Calculated properties

compound, symmetry, functional, H_V (empirical estimate) [GPa], aggregate compressional wave velocity V_P [km s⁻¹], "speed of sound (shear waves, polycrystal) [km s⁻¹]", θ_D from the mean sound velocity [K], lab value
zinc-blende GaSb, F-43m, GGA-PBE, 4.316, 3.972, 2.317, 246.6, "Knoop hardness = 448 kgf/mm² (single crystal), longitudinal speed of sound = 4.3 km/s, transverse speed of sound = 2.52 km/s, Debye temperature = 270 K (zincblende, 80 K, calorimetric, specific heat)"
zinc-blende indium phosphide, F4̄3m, PET-OMAD-S (machine-learned potential), 4.773, 4.709, 2.577, 290.9, "Vickers hardness = 435 kgf/mm², or 4.27 GPa (sphalerite, square pyramid, H50 load), longitudinal speed of sound = 5.13 km/s (zincblende, 300 K), transverse speed of sound = 3.1 km/s (zincblende, 300 K), Debye temperature = 321 K (zincblende, 300 K)"
diamond-cubic germanium, Fd3̄m, GFN1-xTB (tight binding), 5.131, 4.818, 2.621, 300.2, "Knoop hardness = 7.65 GPa, longitudinal speed of sound = 5.18 km/s (293 K), transverse speed of sound = 3.26 km/s, Debye temperature = 360 K (approximate value)"
zinc-blende indium antimonide, -, r²SCAN, 3.357, 3.603, 1.996, 202.0, "Vickers hardness = 220 kgf/mm² (sphalerite, square pyramid, H50), longitudinal speed of sound = 3.7 km/s, transverse speed of sound = 1.91 km/s (293 K), Debye temperature = 200 K (zincblende, from elastic constants)"